Calculations on Fe2Pt8CoNi5 (space group I-42m) with LDA yield a net magnetic moment of 0.79 μB per atom.
Calculations on substitutional lead on the gallium site (PbGa) (site 2 of 3) in Ga3AlS6 (space group R3) (1 in 9) with HSE06+D3(BJ) (remark: doubtful) yield a calculated widest gap near the Fermi level of 0.377 eV and a net spin moment of the cell of 0.977 μB.
When bulk CdSe (hexagonal, P63mc) is measured, the band gap is 1.7 eV. Calculations on the (110) surface of CdSe (space group Fm-3m) (8.0 Å film) with GGA-PBE (remark: doubtful: so small a gap may close between the k-points) yield a calculated band gap of 0.05 eV.
Calculations on the Cs3HF2 (0 0 1) surface (space group Immm) (19.2 Å film) with GGA-PBEsol yield an electron affinity of 0.67 eV.
Calculations on the LiBeAs (1 0 0) surface (space group P4/nmm) (7.5 Å film) with GGA-PBE yield a mean distance to the nearest neighbour of 2.352 Å, a distance between the film's outermost nuclei of 5.759 Å and a shortest distance between two atoms of 2.189 Å.
When TlCl (Pm-3m) is measured, the band gap is 3.22 eV (indirect). Calculations on thallous chloride (TlCl) (space group Fm-3m) with r²SCAN yield a calculated band gap of 2.82 eV.
With GGA-PBEsol, we obtain for In3AlP3Sb (space group Aem2) a volume of 25.9 Å³ per atom.
Calculations on HfTiSi4 (space group F222) with PET-MAD-S 1.6 (machine-learned potential) (remark: without LO-TO splitting) yield a highest zone-center phonon frequency of 382 cm⁻¹.
In experiments on CuI (F-43m), the volume is 27.74 Å³/atom (diffraction). Calculations on gamma-cuprous iodide (space group F-43m) with GGA-PBEsol yield a volume of 26.2 Å³ per atom.
Calculations on Ga7As4Sb3 (space group R3) with GGA-PBE yield a bulk modulus of 52 GPa.
Calculations on a neutral B interstitial in W3MoN4 (space group P3m1) (32-atom cell, from the pure elements) with PET-OMAD-S (machine-learned potential) yield a formation energy of 0.54 eV.
As measured, the (110) surface of ZnTe (F-43m) has an ionisation energy of 5.75 eV ((110) face). Calculations on the (110) surface of ZnTe (space group F-43m) (8.7 Å film) with GGA-PBE yield an ionization potential of 5.23 eV.
With PBE+D3(BJ), we obtain for an isolated sheet of BiSbSTe2 (space group R3m) (2 layers) (remark: doubtful) an ionization potential of 5.91 eV.
With PBE+D3(BJ), we obtain for substitutional indium on the silicon site (InSi) in Ge9Si (space group I-4m2) (1 in 5) a calculated gap between filled and empty levels of 0.000 eV.
Calculations on the Sn4C3Ge (11-20) surface (space group R3m) (3.8 Å film) with r²SCAN (remark: doubtful: it includes the strain energy of another functional's geometry) yield a surface energy of 0.85 J/m².
With MACE-MPA-0 (machine-learned potential), we obtain for substitutional arsenic on the sulfur site (AsS) (site 1 of 4) in Cd2Be3S4Te (space group Cm) (1 in 12) a substitution energy of 2.15 eV.
Calculations on Cd2Zn2S3Te (space group P3m1) with PET-MAD-S 1.6 (machine-learned potential) yield a formation energy of -0.74 eV per atom.
Calculations on GaAlO3 (space group R-3) with SevenNet-0 (machine-learned potential) yield a volume of 9.4 Å³ per atom.
Calculations on an isolated sheet of antimony(III) sulfide (Sb2S3) (space group C2/m) (2 layers) with PBE+D3(BJ) yield an ionization potential of 5.86 eV.
With GGA-PBEsol, we obtain for the (010) surface of PtPdSe4 (space group P21/c) (8.7 Å film) a work function of 4.88 eV.
With SevenNet-l3i5 (machine-learned potential), we obtain for the InAlNSb (11-20) surface (space group P3m1) (3.9 Å film) a surface energy of 0.19 J/m².
Calculations on InGa2AlP4 (space group C2) with r²SCAN yield a volume of 21.6 Å³ per atom.
With GGA-PBE, we obtain for As substituting for P (next to 3 Ru and 6 Zr) in h-ZrRuP (space group P-62m) (11.1% As) a density of states within about 0.4 eV of the Fermi level of 0.536 states/eV per atom.
Calculations on PtPdGeSi (space group Pmc2_1) with PET-MAD-S 1.6 (machine-learned potential) yield a formation energy of -0.52 eV per atom.